Formula	Symmetry	System	experimental value	Theory	Remark	Result
IrCoSi4	R-3m	-	-	PET-OMat-S (machine-learned potential)	without LO-TO splitting	top zone-centre optical mode 345 cm-1
HfO2	Pca21	+3% biaxial strain in the (001) plane, other dimensions held	unstrained HfO2 (monoclinic, P21/c): smallest direct gap 5.61 eV (powder, 300 K, diffuse reflectance)	HSE06@PBE	-	calculated direct band gap 6.608 eV
SnCuO2	P4mm, tetragonal	-	-	DFT (LDA)	doubtful: it relaxed to a cell whose proportions differ from the given one's by over 8%	cell volume per atom 14 A^3/atom
Fe	Fm-3m, cubic	(001) biaxial strain, ε = +0.8%	unstrained Fe (Im-3m): band gap 0 eV (a metal, no gap)	DFT-PBEsol	doubtful	calculated bandgap 0.0 eV
Pt5PdGeSi5	Pm, monoclinic	-	-	DFT (r2SCAN)	-	DOS near E_F (about ±0.4 eV) 0.182 states/eV per atom
GaAlBAs3	P3m1	-0.8% biaxial strain in the (0001) plane	-	SevenNet-0 (machine-learned potential)	-	softest optical mode frequency at q = 0 (negative if unstable) 60.74 cm-1
AlFe2Bi3O9	Cmmm, orthorhombic	-	-	PET-OMat-S (machine-learned potential)	-	softest optical mode frequency at q = 0 (negative if unstable) -230.7 cm-1
Ca2ZrVS6	P-3m1	-	-	DFT-PBE	-	magnetization M 0.1 μB/atom
MoTe2	-	nanosheet	-	DFT (LDA)	-	calculated bandgap 1.2 eV
RuSi2	Fm-3m, cubic	-	-	DFT-PBE	-	cell volume per atom 15 A^3/atom
MoSnS4	P-6m2, hexagonal	uniaxial strain ∥ [0001]: +3%	-	PET-OMat-S+D3(BJ) (machine-learned potential)	-	total energy per atom referenced to zero strain 2.487 meV per atom; uniaxial normal stress (compression negative) 1.210 GPa
CoFeMn2V2Ti2	P4mm, tetragonal	under uniaxial strain of +2% in the [001] direction, other dimensions fixed	-	DFT-PBEsol	-	DOS near E_F (about ±0.2 eV) 0.634 states/eV per atom; spin polarization around the Fermi energy 31.62 %; highest spin moment of any atom 0.608 μ_B; total energy per atom referenced to zero strain 5.316 meV per atom; uniaxial normal stress (compression negative) 7.341 GPa
ordered Cd0.25Hg0.25Zn0.5S	P3m1, trigonal	(0001) biaxial strain, ε = +1.2%	-	DFT-PBEsol	-	cell parameter a 3.991 angstrom; c 12.99 angstrom; crystallographic density D_x 5.300 g/cm3; nearest-neighbor distance averaged over all atoms 2.386 angstrom; minimum first-shell coordination distance d_min of Hg 2.519 angstrom; first-shell Hg bond distance (max.) 2.519 angstrom
Zn3Cd3S4Se2	P3m1, trigonal	-	-	Stillinger-Weber (force field)	-	Voigt–Reuss–Hill shear modulus 36.96 GPa; E_Hill 94.62 GPa; stiffness matrix element C11 122.5 GPa; stiffness matrix element C12 47.18 GPa; stiffness matrix element C13 43.90 GPa; stiffness matrix element C33 130.7 GPa
Mg4NSbI2	I-4m2	-	-	SevenNet-0 (machine-learned potential)	-	softest optical mode frequency at q = 0 (negative if unstable) -305.3 cm-1
TeSe	Imma, orthorhombic	-	-	PET-MAD-S 1.6 (machine-learned potential)	-	ΔE_f 0.1 eV atom⁻¹